Simulation summary

formula	symmetry	case	functional	remark	result	measured
Ba2SeH2	P-3m1, No. 164	pressure: 8 GPa	DFT-r2SCAN	-	theoretical smallest direct gap 2.188 eV	-
LiGaC	F-43m, No. 216	-	PET-OMat-S+D3(BJ) (machine-learned potential)	without LO-TO splitting	highest optical phonon frequency at Γ 550 cm^-1	-
Ni7Ge	Fm-3m	-	HSE12	-	net magnetic moment μ 0.69 Bohr magnetons per atom	-
Ti3ZnB4	Pmmm	-	DFT-r2SCAN	-	dimensionless electron–phonon coupling λ_el-ph 0.154; conduction-electron mean free path at 300 K 17.03 nm	-
SrIn5	P6/mmm, No. 191	[11-20], [0001] shear strain component = +1.12%	DFT-HSE06	without LO-TO splitting	highest optical phonon frequency at Γ 128 cm^-1	-
ZrPt	Pmma, No. 51	-	DFT-r2SCAN	-	average DOS within approximately ±0.2 eV of the Fermi level 0.719 states/eV per atom; average v_F 4.485 10⁵ m/s	-
TaSn	P213	-	rMS-RPBEl	-	V/N 19.7 Å3/atom	-
GaAl3N4	P-43m	+1.5% biaxial strain in the (001) plane, other dimensions held	evGW0@r2SCAN	-	theoretical smallest direct gap 4.944 eV	Al0.75Ga0.25N (alloy, wurtzite, P63mc): band gap = 5.25 eV (film, 300 K, deep-UV photoluminescence)
TaCu	P-6m2, No. 187	-	HSE12s+SOC	-	elastic stiffness constant C13 68.50 GPa; elastic stiffness constant C33 269.1 GPa; elastic stiffness constant C44 43.03 GPa; Voigt-Reuss-Hill Poisson ratio ν_VRH 0.340; polycrystalline P-wave velocity 4.160 km/s; v_t (polycrystal) 2.049 km/s	-
Au2ZnGeS4	I-42m	-	rev-vdW-DF2	-	V/N 21.6 Å3/atom	-
TaTi3Ge2	I4mm, No. 107	-	PET-OMAD-S (machine-learned potential)	-	polycrystalline shear modulus in the Voigt-Reuss-Hill approximation 54.85 GPa; Young's modulus E in the Hill approximation 146.1 GPa; elastic stiffness constant C11 177.6 GPa; elastic stiffness constant C12 143.7 GPa; elastic stiffness constant C13 98.46 GPa; elastic stiffness constant C33 275.0 GPa	-
Na2TlInF6	R3	+1.5% shear strain between [0001] and [11-20]	DFT-r2SCAN	-	average nearest-neighbor distance 2.174 Å; minimum distance from In to its nearest neighbors 2.078 Å; maximum first-shell bond length around indium 2.107 Å	-
NaAgZnSiTe4	I-4	-	AK13	-	one-third of the trace of the high-frequency dielectric tensor 6.223; long-wavelength index of refraction (isotropic average) 2.495	-
CuAg3Ge2Se2Te4	P1, No. 1	-	PET-OMat-S (machine-learned potential)	-	V/N 29.1 Å3/atom	-
MgCd5Se6	C222, No. 21	-	DFT-PBEsol	doubtful	one-third of the trace of the high-frequency dielectric tensor 7.191; long-wavelength index of refraction (isotropic average) 2.682	-
wurtzite ZnTe	P63mc	+3% biaxial strain in the (11-20) plane, other dimensions held	DFT-PBEsol	-	lowest Γ-point phonon frequency excluding acoustic modes (imaginary reported as negative) 43.49 cm^-1	-
BaSrLa2I10	C2, No. 5	-	DFT-r2SCAN	-	one-third of the trace of the high-frequency dielectric tensor 4.697; long-wavelength index of refraction (isotropic average) 2.167	-
NaBO2	Cmc21	+3% uniaxial strain along [010]	DFT-r2SCAN	-	lowest Γ-point phonon frequency excluding acoustic modes (imaginary reported as negative) 53.10 cm^-1	-
HgTe	P42/mnm, No. 136	-	DFT-HSE06	-	V/N 37.4 Å3/atom	HgTe (F-43m): volume = 33.70 Å³/atom (diffraction)
Al5P3As2	R3m, No. 160	-	PET-OMat-S (machine-learned potential)	-	bulk elastic modulus 76 GPa	-
monoclinic AlNbO4	C2/m	+3% uniaxial strain along [010]	DFT-PBEsol	-	theoretical band gap E_g 3.47 eV	-
LaRhGa3	I4mm, No. 107	-	DFT-r2SCAN	-	density ρ 7.578 g/cm3; average nearest-neighbor distance 2.617 Å; unit-cell edge length a 4.332 Å; c-axis length 10.53 Å; average distance from the Ga site to its first coordination shell 2.611 Å	-
MgScZn	P-62m, No. 189	-	PET-OMat-S (machine-learned potential)	-	V/N 19.9 Å3/atom	-
MoVSe2Te2	P3m1	-	SCAN+rVV10	-	net magnetic moment μ 0.16 Bohr magnetons per atom	-
Ti4Co7Ni	P2/m, No. 10	pressure: 10 GPa	DFT-PBEsol	without LO-TO splitting	highest optical phonon frequency at Γ 432 cm^-1	-
Ba2SnGe	Amm2	-	DFT-HSE06	-	v_t (polycrystal) 1.942 km/s; Debye temperature Θ_D from the average sound velocity 193.1 K	-
Ga3TeSe2	Cm, No. 8	+1% biaxial strain parallel to (001)	rVV10	without LO-TO splitting	highest optical phonon frequency at Γ 276 cm^-1	-
ZnHgSn2O6	R3	-	mTASK	-	direction-averaged hole mass m_h (harmonic mean) 1.512 m₀	-
Nb8Ga	Fmmm, No. 69	-	DFT-HSE06	-	theoretical band gap E_g 0.00 eV	-
Y3AsTe2	P-3m1, No. 164	+1.5% biaxial strain parallel to (0001)	PET-OMat-S (machine-learned potential)	-	V/N 28.0 Å3/atom	-
loellingite FeAs2	-	-	optB88-vdW	doubtful: it includes the strain energy of another functional's geometry	formation energy from the elements -0.13 eV/atom	formation enthalpy = -86 kJ/mol, or -0.2971 eV/atom (powder, high-temperature calorimetry by Stolyarova)
FeCo4Ge3	P4/mmm	-	PET-OMat-S (machine-learned potential)	-	lowest Γ-point phonon frequency excluding acoustic modes (imaginary reported as negative) 51.23 cm^-1	-